Cs2RbYF6 in Fm-3m by r²SCAN -> net magnetization 0.00 Bohr magnetons per atom
Sc₂AsS in No. 166 by PBEsol -> net magnetization 0.00 Bohr magnetons per atom
bismuth tungsten oxide in No. 12 by HSE06+D3 -> mean atomic volume 13.4 Å³ per atom; vs observed: volume = 14.40 Å³/atom (diffraction)
dicalcium stannate in No. 55 by r²SCAN -> formation energy from the elements -2.73 eV/atom